First-principles data

AM05 run on TlSe-type thallium indium diselenide finished: elastic constant C33 = 73.3 GPa, elastic constant C44 = 11.0 GPa, elastic constant C66 = 10.2 GPa [lab value: C33 83.54 GPa (single crystal, ultrasonic pulse-echo overlap), C44 11.88 GPa (single crystal, ultrasonic pulse-echo overlap), C66 11.24 GPa (single crystal, ultrasonic pulse-echo overlap)]
DFT-HSE06 run on spinel mercury chromium selenide finished: lattice constant a = 10.823 Å [lab value: a = 10.753 Å (cubic)]
r2SCAN+rVV10 run on fluorite-type CoSi2 (Fm-3m) finished: volume = 12.4 Å³/atom [lab value: volume 12.87 Å³/atom (diffraction)]
PET-OMATPES (a learned potential that was trained on r2SCAN), at its own relaxed structure and not DFT's run on FeCr2O4 (Fd-3m) finished: volume = 10.5 Å³/atom [lab value: volume 10.50 Å³/atom (diffraction)]
optB88-vdW run on titanium aluminum carbide 312 MAX phase finished: elastic constant C33 = 292 GPa, elastic constant C44 = 117 GPa, elastic constant C66 = 138 GPa
RPBE run on CsCl-type ZrRu finished: formation energy = -0.65 eV/atom [lab value: formation enthalpy -150 kJ/mol (calorimetry)]
r2SCAN, harmonic run on ordered chalcopyrite zinc tin phosphide finished: highest phonon at Γ with LO-TO splitting = 360 cm⁻¹
BEEF-vdW run on Ba2NiWO6 (Fm-3m) finished: volume = 13.6 Å³/atom [lab value: volume 13.11 Å³/atom (diffraction)]
DFT-HSE06 run on chalcopyrite silver gallium diselenide finished: theoretical least direct gap = 1.39 eV [lab value: band gap 1.81 eV (298 K, direct)]
HSEsol run on rock-salt dysprosium arsenide (remark: 4f levels left out) finished: theoretical band gap = 0.00 eV
B3LYP run on Ba2BiInS5 (barium bismuth indium sulfide) (Cmc21, orthorhombic) finished: formation energy = -1.44 eV/atom
DFT-r2SCAN run on MnP-type iridium monosilicide (Pnma, orthorhombic) finished: formation energy = -0.73 eV/atom [lab value: formation enthalpy -127.6 kJ/mol (powder, high-temperature mixing calorimetry)]